Simulation summary

Compound	Space group	System	Method	Result	experiment
CuSiSbS	R3m, rhombohedral	-	GGA-PBEsol	G_VRH 35.93 GPa; Young's modulus (Voigt–Reuss–Hill average) 92.09 GPa; C11 129.7 GPa; C12 46.52 GPa; C13 33.10 GPa	-
Pb2SnSTe2	Imm2, orthorhombic	-	r²SCAN	highest Gamma-point phonon wavenumber of the calculated cell 167.6 1/cm	-
PtMn	P4/mmm	-	r2SCAN+rVV10	calculated electronic band gap 0.00 eV	band gap 0 eV (metallic, no gap)
LiCu3	Pm-3m, cubic	-	DFT-LDA	atomic volume 10.9 Å^3/atom	-
NbWS3Te	P3m1, trigonal	-	r2SCAN+D3(BJ)	atomic volume 20.3 Å^3/atom	-
1T-TiS2	-	+2% uniaxial strain parallel to [11-20]	rVV10	density of states N(E) averaged over approximately EF ± 0.2 eV 0.145 states/eV per atom; energy difference ΔE with respect to the unstrained lattice 2.923 meV per atom; uniaxial stress (tension positive) 2.437 GPa	-
stannite Cu2CdSnSe4	I-42m, tetragonal	biaxially strained by -3.6% in the (100) plane	r²SCAN	energy difference ΔE with respect to the unstrained lattice 12.72 meV per atom; mean in-plane stress σ∥ (positive = tensile) -2.363 GPa	-
Au7Sn	Fm-3m, cubic	-	LAK	atomic volume 19.9 Å^3/atom	-
K2ThSb2	P-3m1, trigonal	-	r²SCAN	frequency of the lowest Γ-point optical mode (negative values denote imaginary frequencies) 81.44 1/cm	-
CuNi4Al5	P4/mmm, tetragonal	-	r²SCAN	atomic volume 12.0 Å^3/atom	-
ZnVN2	R-3m, rhombohedral	-	HSE	density of states N(E) averaged over approximately EF ± 0.2 eV 0.463 states/eV per atom; avg. Fermi velocity vF 3.838 10⁵ m/s	-
hexagonal FeGe	-	uniaxial strain ∥ [1-100]: -3.6%, transverse dimensions constant	GGA-PBEsol	total magnetic moment per atom 0.64 μ_B/atom	unstrained FeGe (cubic B20, P213): saturation moment per atom 0.5 μB